MnBiO3 (space group R3m, #160), -1% biaxial strain in the (11-20) plane by DFT (PBE) -> magnetization M 0.80 μB per atom [experimental value: unstrained MnBiO3 (monoclinic perovskite, C2/c): saturation moment per atom = 0.78 μB (ceramic, 5 K, magnetization)]
ZnN4H8Br2 (space group C2/m, #12), +2% biaxial strain in the (001) plane, other dimensions held by DFT (PBEsol) -> orientationally averaged effective hole mass (harmonic average) 1.724 m0, elastic strain energy 0.920 meV per atom, ⟨σ∥⟩ (tension positive) 0.995 GPa